Calculated properties

HSE06 hybrid DFT run on Ca6SnSiO2 [Pmma] finished: ΔEf = -1.60 eV per atom
r²SCAN+SOC run on LuIrAl [P-62m], Sn substituting for Al, 11.1% Sn finished: density of electronic states g(E) within roughly 0.4 eV on either side of the Fermi level = 0.493 states/eV per atom
r2SCAN meta-GGA run on Cr4AuGaC2 [P-6m2] finished: unit cell dimension a = 2.861 Å, length of lattice vector c = 12.77 Å
DFT (PBEsol) run on SrYCr2O8 [I-4m2], neutral O vacancy (V_O) (site 1 of 2), 36-atom cell, from the pure elements finished: E_f = 4.41 eV
r2SCAN meta-GGA run on Mg2AgGaSe3S [Cm] finished: photon energy at which the absorption coefficient reaches 10 μm⁻¹ = 3.115 eV, spectral reflectance at 589 nm = 19.91 %, real refractive index (589 nm) = 2.611, absorption index k at 589 nm = 0.013, real refractive index (193 nm) = 2.518, absorption index k at 193 nm = 1.541
DFT (PBEsol) run on K2MgH4 [I4/mmm] finished: mean atomic volume = 15.3 A^3/atom [experiment: volume 15.82 Å³/atom (diffraction)]
PET-OMAD-S (machine-learned potential) run on ordered ZnP0.5Sb1.5 [Cmc2_1] finished: mean atomic volume = 26.8 A^3/atom
HSE06 hybrid DFT run on LuNbO4 [C2/m], (001) surface, 6.7 Å film finished: surface energy σ = 1.09 J/m^2
HSE06 hybrid DFT run on TaWGe2Si2 [P4/mmm], (110) surface, 4.6 Å film (remark: doubtful: it includes the strain energy of another functional's geometry) finished: surface energy σ = 2.03 J/m^2
r2SCAN meta-GGA run on Mg6VCrO8 [P4/mmm], neutral Mg vacancy (Vac_Mg) (site 1 of 3), 32-atom cell, from the pure elements (remark: doubtful) finished: E_f = 1.31 eV
DFT-LDA run on Cu2TeCl6 [R-3], sheet, 2 layers finished: electron affinity (EA) = 4.57 eV
HSE06 hybrid DFT run on Sc2SiTe(10-10) surface [R-3m], 6.8 Å film (remark: doubtful: it includes the strain energy of another functional's geometry) finished: surface energy σ = 1.01 J/m^2